Calculated properties

rigid-ion Morse (force field) run on SnSi3O8 in Pmm2, -2% uniaxial strain along [001] finished: strain energy E_s = 5.074 meV/atom, tension-positive uniaxial stress = -9.056 GPa
GGA-PBEsol run on NbCo in No. 221 (remark: doubtful) finished: DOS within ~0.2 eV of E_F = 1.039 states/eV per atom
revTPSS run on Ge₃C in No. 156 (remark: doubtful: it includes the strain energy of another functional's geometry) finished: heat of formation = 0.51 eV/atom
r2SCAN meta-GGA run on CuCrS₂ (copper chromium disulfide) in No. 160 finished: volume per atom = 16.3 Å³/atom; vs experimental value: volume = 16.35 Å³/atom (diffraction)
WC run on CoNi₂B₃ in No. 12, under an applied pressure of 3 GPa finished: DOS within ~0.4 eV of E_F = 0.367 states/eV per atom
GGA-PBE run on Ge3Sn3N8 in P-6 finished: electron band mass = 0.15 m_e
MS2 run on Ge2SnTiO6 in R3m finished: computed band gap = 1.69 eV
DFT-LDA run on AlB₇N₈ in No. 44, under an applied pressure of 2 GPa (remark: doubtful) finished: electron band mass = 1.04 m_e
HSE06+D3(BJ) run on InBP₂ in No. 115 finished: computed band gap = 0.91 eV
PBE+D3(BJ) run on SiGeN₂O in No. 9, +2% [100] uniaxial strain (remark: doubtful) finished: harmonic mean of the directional hole effective masses = 3.621 m_e
PET-OMat-S (machine-learned potential) run on Al₂GeSiO₇ in No. 8, under biaxial strain of -1.5% in the (001) plane finished: strain energy E_s = 3.865 meV/atom, mean in-plane stress σ_∥ (positive = tensile) = -3.914 GPa
MACE-MPA-0 (machine-learned potential) run on Sr₂HfTaO₆ in No. 12 finished: bulk modulus B_0 = 157 GPa
GLLB-SC run on ZnN₄H₈Br₂ in No. 12 finished: electron band mass = 0.70 m_e
GGA-PBE run on In₃GaP₄ in No. 215 finished: calculated density = 4.476 g/cm^3, average nearest-neighbor distance = 2.477 Å, lattice parameter along the a axis = 5.844 Å, average distance from the In site to its 4 nearest neighbors = 2.569 Å
GGA-PBE run on LaPt₂B in No. 180, under biaxial strain of +3% in the (0001) plane finished: out-of-plane strain normal to (0001) = -4.247 %
GGA-PBEsol run on HfWSbP in Imm2, +2.4% biaxial strain in the (001) plane finished: DOS within ~0.2 eV of E_F = 0.174 states/eV per atom
PBE+D3(BJ) run on MoReS₂Se₂ in No. 187, under biaxial strain of -0.8% in the (0001) plane finished: DOS within ~0.2 eV of E_F = 0.345 states/eV per atom, strain energy E_s = 1.308 meV/atom, mean in-plane stress σ_∥ (positive = tensile) = -1.611 GPa
HSE06 hybrid DFT run on LaLuY2O6 in Pm finished: computed minimum vertical band gap = 5.525 eV
GW (G0W0 from LDA) run on NaI (sodium iodide) in No. 225 finished: computed minimum vertical band gap = 5.633 eV; vs experimental value: band gap = 5.8 eV
GGA-PBEsol run on BaNi₂PAs in No. 107, under biaxial strain of -0.5% in the (001) plane (remark: doubtful: the k-mesh, or the interpolation on it, may be too coarse) finished: DOS within ~0.2 eV of E_F = 0.758 states/eV per atom
GGA-PBEsol run on HgBe₃S₃Se in No. 156 finished: lowest zone-center optical phonon frequency (negative if imaginary) = 38.56 cm⁻¹
SevenNet-l3i5 (machine-learned potential) run on Au₂CuGe₃ in No. 164 finished: lowest zone-center optical phonon frequency (negative if imaginary) = 21.54 cm⁻¹
PET-OMat-S (machine-learned potential) run on In₂GaAlO₆ in No. 187, under biaxial strain of -2.25% in the (0001) plane finished: strain energy E_s = 11.86 meV/atom, mean in-plane stress σ_∥ (positive = tensile) = -7.548 GPa
GGA-PBE run on W3VS4Se4 in P-6m2 finished: net spin moment = 0.05 μB/atom
GGA-PBEsol run on Na₃Cr₃GeO₈ in No. 10 finished: harmonic mean of the directional hole effective masses = 3.024 m_e, maximum local spin moment = 2.725 μ_B
PW91 run on 1T-palladium diselenide in No. 164, under an applied pressure of 3 GPa finished: DOS within ~0.2 eV of E_F = 0.433 states/eV per atom
DFT-LDA run on β-trisilicon tetranitride in No. 176 finished: heat of formation = -1.49 eV/atom; vs experimental value: formation enthalpy = -828 kJ/mol, or -1.226 eV/atom (powder, 298.15 K, fluorine combustion calorimetry)
GGA-PBEsol run on Mg₂SiGeO₆ in No. 146 finished: computed band gap = 4.34 eV
GGA-PBEsol run on NbTi3O8 in C2/m, +2.4% biaxial strain in the (001) plane finished: distance from niobium to the furthest atom in its first coordination sphere = 2.007 Å, out-of-plane strain normal to (001) = -3.071 %
PBE+D3(BJ) run on Ga₄Se₃S in No. 156 finished: volume per atom = 23.7 Å³/atom
GGA-PBEsol run on Ru₂PtNi in No. 156 finished: mean Fermi velocity ⟨v_F⟩ = 3.149 10⁵ m/s
rVV10 run on InSe (indium(II) selenide) in No. 225, fixed InTe cell finished: computed band gap = 0.00 eV; vs experimental value: unstrained InSe (layered): band gap = 1.29 eV (indirect)